DFT results

| Compound | Space group | System | Method | Remark | Volume [Å^3/atom] | observed |
|---|---|---|---|---|---|---|
| IrNiCu | I4mm | - | DFT-LDA | - | 12 | - |
| CdHgZn2S4 | Cm | at 2 GPa | Stillinger-Weber (force field) | - | 22 | - |
| titanium(III) phosphide (TiP) | No. 187 | - | MACE-MPA-0 (machine-learned potential) | - | 16 | - |
| Sc2CrAuC | P4/mmm | at 4 GPa | r2SCAN meta-GGA | - | 16 | - |
| BaAuIn | P-6m2 | - | r2SCAN meta-GGA | - | 31 | - |
| ZrMo2O8 | Pmn21 | +1% uniaxial strain along [001] | DFT (PBEsol) | - | 18 | unstrained ZrMo2O8 (Pmn21): volume = 17.87 Å³/atom (diffraction) |
| SnPb$_2$Se$_3$ | No. 59 | - | DFT (PBEsol) | - | 28 | - |
| In5As3SO2 | Pmm2 | +1.6% uniaxial strain along [100] | r2SCAN+rVV10 | - | 26 | - |
| Ca$_5$Se$_4$Te | No. 87 | - | r2SCAN meta-GGA | - | 27 | - |
| GaIn$_3$N$_2$As$_2$ | No. 38 | - | DFT-LDA | - | 20 | - |
| SrCaSb4 | P-1 | -1% biaxial strain in the (001) plane | PET-OMat-S (machine-learned potential) | - | 31 | - |
| Au$_9$VNb$_2$ | No. 164 | - | HSEsol | doubtful | 17 | - |
| Pb$_6$LaCa | No. 225 | - | PET-OMAD-S (machine-learned potential) | - | 29 | - |
| PtIrGeSi | No. 26 | - | MACE-MPA-0 (machine-learned potential) | - | 16 | - |
| elemental nitrogen (N) | No. 63 | uniaxial strain ε = +1.5% along [010] | vdW-DF-cx | - | 18 | - |
| Ta$_3$Ge$_5$As | No. 5 | - | HSE06 hybrid DFT | - | 16 | - |